Calculations on the (11-20) surface of Ge2SiC (space group P3m1) (3.6 Å film) with GGA-PBE yield a ⟨dNN⟩ of 1.998 Å, a height difference between the highest and lowest nuclei in the film of 2.811 Å and a min. internuclear distance of 1.867 Å. Calculations on Cs2SnI6 (cesium hexaiodostannate) (space group Fm-3m) with GGA-PBEsol yield a unit-cell parameter a of 11.55 Å, a ρ_calc of 4.943 g/cm³, a ⟨dNN⟩ of 3.141 Å and an avg. distance from Cs to its 12 NNs of 4.083 Å. When it is measured, a = 11.534 Å (10 K, time-of-flight neutron powder diffraction). Calculations on zincblende aluminium phosphide(110) surface (11.7 Å film) with MACE-MPA-0 (machine-learned potential) yield a specific surface energy of 0.9 J/m². Calculations on Li3Sc2AlAs3I3 (space group P31m) with GGA-PBE yield a cell volume per atom of 25 Å³ per atom. With HSE, we obtain for a sheet of InGaS2 (space group R3m) (1 layer) (remark: doubtful) an electron affinity (EA) of 3.8 eV. Calculations on ZrSnGeSiO8 (space group P-1) with MACE-MPA-0 (machine-learned potential) yield a polycrystalline shear modulus in the Voigt-Reuss-Hill approximation of 104.5 GPa, a polycrystalline Young's modulus (Hill) of 264.7 GPa and a Γ-point frequency of the computational cell's topmost phonon branch of 774.3 cm⁻¹. Calculations on ScGaZnO4(11-20) surface (space group R3m) (8.2 Å film) with r²SCAN yield a specific surface energy of 1.3 J/m². With GGA-PBE, we obtain for P on the B site (P_B) in tetragonal tungsten monoboride (12.5% P) a unit-cell parameter a of 3.203 Å, a cell parameter along the c axis of 17.05 Å, a mean distance between the dopant and its 2 nearest neighbours of 2.113 Å and an atomic volume change ΔΩ/Ω0 of 4.123 %. With PET-MAD-S 1.6 (machine-learned potential), we obtain for a neutral vacant S site (Vac_S) in ordered HfS0.5Se0.5Te (space group P3m1) (24-atom cell, from the pure elements) (remark: doubtful: it includes the strain energy of another functional's geometry) a formation enthalpy of 4.7 eV. With GGA-PBE, we obtain for a neutral vacant Si site (Vac_Si) (next to 1 Co and 3 Ni) in CoNiSi4 (space group C2/m) (36-atom cell) a density of states within about 0.4 eV of the Fermi energy of 0.297 states/eV per atom. With WC, we obtain for Li2Sn5 (space group P4/mbm) a density of states within about 0.4 eV of the Fermi energy of 0.334 states/eV per atom. With PBE+SOC, we obtain for Hf2NbZr3Zn6 (space group Cmm2) a density of states within about 0.4 eV of the Fermi energy of 0.696 states/eV per atom. Calculations on a two-dimensional structure of ordered InTe0.5S0.5 with GGA-PBE yield a mixing energy relative to isostructural InS and InTe sheets of 4.995 meV atom⁻¹. Calculations on a two-dimensional structure of SnSSe with GGA-PBEsol yield an electron band mass of 0.33 m0. With LDA, we obtain for HfCoNiSi2(100) surface (space group P4/nmm) (7.4 Å film) an E_vac − EF of 4.8 eV. Calculations on WTiGe2 (space group Pmm2) with GGA-PBEsol yield a density of states within about 0.4 eV of the Fermi energy of 0.468 states/eV per atom. Calculations on a neutral vacant Zr site (Vac_Zr) in ZrTaC2 (space group P4/mmm) (32-atom cell, from the pure elements) with GGA-PBE yield a formation enthalpy of 6.5 eV. Calculations on ThGeTe(100) surface (space group I4/mmm) (8.3 Å film) with PET-MAD-S 1.6 (machine-learned potential) (remark: doubtful: the cells may differ in a second way, such as a distortion that only some of them made, so their differences needn't come from the stated change) yield a specific surface energy of 1.1 J/m². With HSE06@PBE, we obtain for a neutral vacant O site (Vac_O) (site 2 of 3) in LiAl5O8 (space group Pmna) (28-atom cell) a calculated largest energy gap near the Fermi level of 3.759 eV and a calculated E_LUMO − E_HOMO of 3.759 eV. Calculations on C11b tungsten disilicide(110) surface (4.6 Å film) with GGA-PBEsol yield a density of states within about 0.2 eV of the Fermi energy of 0.785 states/eV per atom. Calculations on Li2SnN2(11-20) surface (space group P-3m1) (4.9 Å film) with revPBE+D3(BJ) yield an electron affinity (EA) of 3.6 eV. Calculations on YLuO3 (space group P3m1) with GGA-PBE yield a cell volume per atom of 13 Å³ per atom. With GGA-PBEsol, we obtain for Hf on the Si site (Hf_Si) in stishovite (silicon dioxide) (1 in 8) (remark: doubtful) a ΔE_sub of -0.2 eV. With PBE0@PBE, we obtain for CuPt-ordered In0.5Al0.5P (space group R3m) a calculated minimum vertical band gap of 3.041 eV. Experimentally, In0.5Al0.5P (zincblende random alloy, F-43m) has a smallest direct gap of 2.6 eV (film, low-temperature optical absorption). Calculations on the (100) surface of Cu3Sn (space group Pmmn) (4.3 Å film) with revPBE yield a density of states within about 0.2 eV of the Fermi energy of 0.539 states/eV per atom. Calculations on K2SbNbO6 (space group Fm-3m) with SevenNet-0 (machine-learned potential) yield a ΔEf of -2.0 eV atom⁻¹. Calculations on Hg6SeTe5(010) surface (space group Cm) (20.5 Å film) with PET-OMAD-S (machine-learned potential) yield a specific surface energy of 0.1 J/m². Calculations on HfMoN2(11-20) surface (space group P-6m2) (7.4 Å film) with LDA yield a calculated E_gap of 0.0 eV. With GGA-PBE, we obtain for the (110) surface of AlSb (space group F-43m) (8.7 Å film) (remark: doubtful: it includes the strain energy of another functional's geometry) a specific surface energy of 0.5 J/m². With r²SCAN, we obtain for Ta3In5 (space group Im-3m) (remark: doubtful: it includes the strain energy of another functional's geometry) a ΔEf of 0.5 eV atom⁻¹. With GGA-PBEsol, we obtain for BaSrTi2O6 (space group P4mm) a unit-cell parameter a of 3.929 Å and a cell parameter along the c axis of 7.944 Å. With BLYP, we obtain for a (10-10) film of CaLi2 (about 11 Å thick, with Y for the outermost Ca) an E_vac − EF of 2.7 eV.